Formula & Symmetry & System & experiment & Functional & Remark & Average volume per atom [Å^3/atom] \\
\hline
monoclinic C$_7$H$_5$Bi & Pc & - & - & PET-OMAD-S+D3(BJ) (machine-learned potential) & - & 11.1 \\
tetragonal Mn$_4$VFeSi$_2$N$_2$ & I422 & - & - & PET-OMat-S (machine-learned potential) & - & 10.5 \\
tetragonal PbGeAs$_2$ & I-42d & at 4 gigapascals & - & TM & doubtful: it relaxed to a cell whose proportions differ from the given one's by over 8% & 22.9 \\
monoclinic C$_2$H$_4$N$_2$O$_2$ & P2$_1$/c & at 1.5 gigapascals & C2H4N2O2 (P21/c) at ambient pressure: volume = 8.97 Å³/atom (100 K, diffraction) & HSE06+D3 & - & 8.2 \\
cubic Ba$_2$MgSeO$_6$ & Fm-3m & (001) plane strained biaxially by -1.2% & - & DFT-r2SCAN & - & 12.5 \\
orthorhombic Sn$_3$S & Pmm2 & (001) plane strained biaxially by +1% & - & DFT-r2SCAN & - & 27.4 \\
tetragonal RuNiPt$_6$ & I4/mmm & - & - & MACE-MPA-0 (machine-learned potential) & - & 14.9 \\
hexagonal Mn$_6$BGe$_2$ & P-62m & - & - & DFT-r2SCAN & - & 12.8 \\
cubic Cd$_6$TiO$_8$ & Fm-3m & - & - & TM & - & 13.6 \\
orthorhombic TiRuPtCu & Pmmm & at 6 gigapascals & - & DFT-HSE06 & - & 13.4 \\
rhombohedral BiAlO$_3$ & R3c & (11-20) plane strained biaxially by -1% & - & PET-MAD-S 1.6 (machine-learned potential) & - & 10.9 \\
tetragonal MgCd$_2$Hg$_2$Se$_5$ & I-4m2 & - & - & DFT-HSE06 & - & 28.6 \\